DFT results

Task: estimate the r2SCAN+U result for K2Co3(SO4)3(OH)2·2H2O (Cmc21).
Answer: first-order pressure coefficient of the electronic gap -18.5 meV/GPa, calculated volume deformation potential of the band gap aV 0.87 eV, calculated V(∂Eg^dir/∂V) 0.90 eV, logarithmic derivative of the magnetic moment with respect to volume 0.01 and K 46.9 GPa

Q: What does r2SCAN+U give for Fe2O4B (Pmc21, #26)?
A: The first-order pressure coefficient of the electronic gap is 2.8 meV/GPa, the calculated volume deformation potential of the band gap aV is -0.45 eV, the calculated V(∂Eg^dir/∂V) is -0.49 eV, the logarithmic derivative of the magnetic moment with respect to volume is 0.04 and the K is 161 GPa.

Q: What does r2SCAN give for YAlO3 (Imma)?
A: The first-order pressure coefficient of the electronic gap is 2.2 meV/GPa, the calculated volume deformation potential of the band gap aV is -0.45 eV, the calculated V(∂Eg^dir/∂V) is -0.45 eV and the K is 205 GPa.
Experiment gives YAlO3 (Pnma) a bulk modulus of 204 GPa (room-temperature measured value quoted from Poirier).

Q: What does r2SCAN give for BeSiP2 (I-42d, #122)?
A: The first-order pressure coefficient of the electronic gap is -23.5 meV/GPa, the calculated volume deformation potential of the band gap aV is 2.35 eV, the calculated V(∂Eg^dir/∂V) is 2.35 eV and the K is 99.9 GPa.